DFT results

Task: estimate the r2SCAN meta-GGA result for a neutral Pt-on-Cu antisite (next to 8 Cu, 1 Ni and 3 Pt) in PtNiCu6 (C2/m) (32-atom cell).
Answer: density of states within about 0.4 eV of the Fermi level 0.522 states/eV per atom

Task: estimate the r2SCAN meta-GGA result for VMoO5 (P4/n).
Answer: density of states within about 0.4 eV of the Fermi level 0.032 states/eV per atom, spin polarisation near the Fermi level 55.42 % and largest spin moment on one atom 0.720 μB
As measured, it has an ordered moment of 0.41 μB (for V, 2 K, neutron powder diffraction).

Task: estimate the r²SCAN+D3(BJ) result for a neutral Au-on-Cu antisite in Mg3Y3AuCu2 (P31m) (27-atom cell).
Answer: density of states within about 0.4 eV of the Fermi level 0.788 states/eV per atom

Task: estimate the PBEsol+SOC result for In_{V} in uranium vanadium oxide UV2O6 (P-31m) (1 in 6) (remark: doubtful).
Answer: density of states within about 0.4 eV of the Fermi level 0.634 states/eV per atom

Q: What does DFT (PBEsol) give for the Sc-Pt-Ga compound ScPtGa (Pnma)?
A: The density of states within about 0.4 eV of the Fermi level is 0.511 states/eV per atom.

Q: What does r²SCAN+SOC give for Na_{i}⁰ in sodium titanium selenide NaTi5Se8 (C2/m) (28-atom cell)?
A: The density of states within about 0.4 eV of the Fermi level is 0.650 states/eV per atom.

Q: What does r²SCAN+SOC give for Y_{Sr} (12-fold site) in strontium magnesium silicide Sr2Mg5Si3 (Cmm2) (1 in 6)?
A: The density of states within about 0.4 eV of the Fermi level is 0.285 states/eV per atom.

Q: What does HSEsol give for Sb_{Si} in zirconium silicide Zr5Si3 (P-31m) (1 in 18)?
A: The density of states within about 0.4 eV of the Fermi level is 0.366 states/eV per atom.

Q: What does r2SCAN meta-GGA give for the niobium copper silicide Nb4CuSi (P4/mcc)?
A: The density of states within about 0.4 eV of the Fermi level is 0.832 states/eV per atom.

Q: What does DFT (PBEsol) give for the Ni-Cu compound Ni3Cu5 (Fmmm)?
A: The density of states within about 0.4 eV of the Fermi level is 1.081 states/eV per atom.

Q: What does vdW-DF-C09 give for ordered LaSi0.125Ge0.875 (Cm)?
A: The density of states within about 0.4 eV of the Fermi level is 0.789 states/eV per atom.

Task: estimate the AM05 result for the La-Y-Ga compound LaY2Ga6 (R-3m).
Answer: density of states within about 0.4 eV of the Fermi level 0.469 states/eV per atom

Task: estimate the DFT (PBEsol) result for Mo_{Sn} in cubic niobium-tin (1 in 8).
Answer: density of states within about 0.4 eV of the Fermi level 1.012 states/eV per atom

Task: estimate the HSE06 hybrid DFT result for Mn_{Pt} in Pt-Cu-Al compound Pt2CuAl (P4/mmm) (1 in 16).
Answer: density of states within about 0.4 eV of the Fermi level 0.182 states/eV per atom, spin polarisation near the Fermi level -10.14 %, net spin moment of the cell 4.493 μB and largest spin moment on one atom 4.319 μB

Task: estimate the r2SCAN meta-GGA result for the calcium molybdenum oxide Ca6MoO8 (I4/mmm).
Answer: density of states within about 0.4 eV of the Fermi level 0.256 states/eV per atom, spin polarisation near the Fermi level 100 % and largest spin moment on one atom 1.586 μB

Q: What does DFT (PBEsol) give for B_{i}⁰ in Ag-Cu-Al compound Ag6Cu5Al (Amm2) (36-atom cell)?
A: The density of states within about 0.4 eV of the Fermi level is 0.306 states/eV per atom.

Q: What does BEEF-vdW give for Pd4Cu3In2 (C2/m)?
A: The density of states within about 0.4 eV of the Fermi level is 0.357 states/eV per atom.

Task: estimate the vdW-DF-cx result for Au6CuIn3 (R-3).
Answer: density of states within about 0.4 eV of the Fermi level 0.306 states/eV per atom

Task: estimate the r2SCAN meta-GGA result for V_{Rh}⁰ (site 1 of 3) in Y-Rh-Pd compound Y4Rh3Pd (P4/mmm) (32-atom cell).
Answer: density of states within about 0.4 eV of the Fermi level 0.487 states/eV per atom

Task: estimate the optB88-vdW result for HfAu2In (Fm-3m).
Answer: density of states within about 0.4 eV of the Fermi level 0.335 states/eV per atom

Q: What does vdW-DF-C09 give for Zr_{Nb} (4-fold site) in niobium sulfide Nb3S (C2) (1 in 24)?
A: The density of states within about 0.4 eV of the Fermi level is 0.672 states/eV per atom.

Task: estimate the HSE06 hybrid DFT result for V_{Ni}⁰ (site 2 of 2) in Fe-Rh-Ni compound FeRhNi6 (P-6m2) (24-atom cell).
Answer: density of states within about 0.4 eV of the Fermi level 0.247 states/eV per atom, spin polarisation near the Fermi level -12.22 %, net spin moment of the cell 27.37 μB and largest spin moment on one atom 3.454 μB

Q: What does r2SCAN meta-GGA give for a neutral Hf vacancy (15-fold site) in Hf3GaN (Cmcm) (30-atom cell)?
A: The density of states within about 0.4 eV of the Fermi level is 0.454 states/eV per atom.

Task: estimate the r2SCAN meta-GGA result for B_{i}⁰ in Ru-Co-Ni compound Ru2Co3Ni (Pm) (36-atom cell).
Answer: density of states within about 0.4 eV of the Fermi level 0.978 states/eV per atom, spin polarisation near the Fermi level -26.67 %, net spin moment of the cell 39.02 μB and largest spin moment on one atom 2.017 μB